First-principles data

rock-salt BaS (space group Fm-3m); rVV10; lattice constant a 6.420 Å; vs experiment: a = 6.37 Å (face-centered cubic)
chalcopyrite InCuTe₂; optB86b-vdW; volume 30.6 Å³/atom; vs experiment: volume 29.33 Å³/atom (diffraction)
hexagonal CdS; r2SCAN+rVV10, harmonic (remark: without LO-TO splitting); highest zone-center phonon frequency 300 cm-1; vs experiment: CdS (F-43m): highest zone-centre phonon 246 cm⁻¹ (film, 4.1 nm, 100 K, in situ resonant Raman)
MnBi₂Te₄ (space group R3̄m, No. 166); r2SCAN+D3 (remark: D3 may have made this false); calculated least direct gap 1.06 eV; vs experiment: band gap 0.17 eV (single crystal, 30 K, infrared interband onset)
Eu₂O₆S (space group C2/c, No. 15); revPBE; net magnetic moment 1.33 μB/atom
vacancy-ordered double perovskite SnCs₂Br₆; LDA; lattice constant a 10.492 Å; vs experiment: a = 10.79 Å (J1_1 (K2PtCl6 type), diffraction)
Ga₃Co (space group P4₂/mnm, No. 136); PBE+D3; lattice constant a 6.199 Å; lattice constant c 6.377 Å; vs experiment: a = 6.26, c = 6.48 Å (Ga3Co type, tP16)
half-Heusler BiPdLa; r2SCANh; volume 27.5 Å³/atom
KInTe₂O₆ (space group Pnma, No. 62); revPBE; lattice constant a 13.934 Å; lattice constant b 5.946 Å; lattice constant c 8.973 Å; vs experiment: a = 13.304, b = 5.834, c = 8.251 Å (298 K, diffraction, on the paper's own axes)
orthorhombic PtSi; revPBE+D3; lattice constant a 5.541 Å; lattice constant b 3.564 Å; lattice constant c 5.899 Å; vs experiment: a = 5.577, b = 3.587, c = 5.916 Å (diffraction, on the paper's own axes)
GdPt (space group Pnma); LAK; lattice constant a 7.302 Å; lattice constant b 4.569 Å; lattice constant c 5.711 Å; vs experiment: a = 7.164, b = 4.458, c = 5.574 Å (diffraction, on the paper's own axes)
hexagonal MnLuO₃ (space group P6₃cm, No. 185); B3LYP; bulk modulus 168 GPa
LiBO₂ (space group P2₁/c, No. 14); r2SCAN; formation energy -2.54 eV/atom; vs experiment: formation enthalpy -1032.2 kJ/mol (298.15 K)
spinel Cr₂CdSe₄; LDA; net magnetic moment 0.86 μB/atom; vs experiment: saturation moment per atom 0.771 μB (spinel, 4 K)
scheelite-type MoBaO₄ (space group I4₁/a, No. 88); LDA; electronic permittivity 3.79
B20 CoSi (space group P213); B3LYP; volume 10.8 Å³/atom
rock salt YS; revPBE+D3; formation energy -2.21 eV/atom
InAgTe₂ (space group I4̄2d, No. 122), cell and ions relaxed in r2SCAN+rVV10; r2SCAN+rVV10 with independent particles and r2SCAN+rVV10's gap; electronic permittivity 10.2; vs experiment: electronic permittivity 6.48 (300 K, E perpendicular to [111])
CdTl₄I₆ (space group P4/mnc, No. 128); PBE; calculated band gap 2.20 eV; vs experiment: band gap 2.8 eV (direct)
α-BeCl2 (space group Ibam); LDA; volume 20.2 Å³/atom; vs experiment: volume 22.58 Å³/atom (diffraction)
MnTbO₃ (space group Pnma, No. 62); HSE06 (remark: of the electrons alone, at long wavelengths); refractive index 2.19; birefringence 0.0848
Na₂SiO₃ (space group Cmc2₁, No. 36); PBE0; calculated band gap 6.45 eV
alpha-Dy; r2SCAN; elastic constant C33 81.6 GPa; elastic constant C44 25.3 GPa; elastic constant C66 26.0 GPa; vs experiment: C33 78.71 GPa (hexagonal, single crystal, 298 K), C44 24.3 GPa (single crystal), C66 26.4 GPa (hexagonal, single crystal, 4.2 K)
Si₂ON₂ (space group Cmc2₁, No. 36); LAK; volume 11.9 Å³/atom; vs experiment: volume 11.76 Å³/atom (diffraction)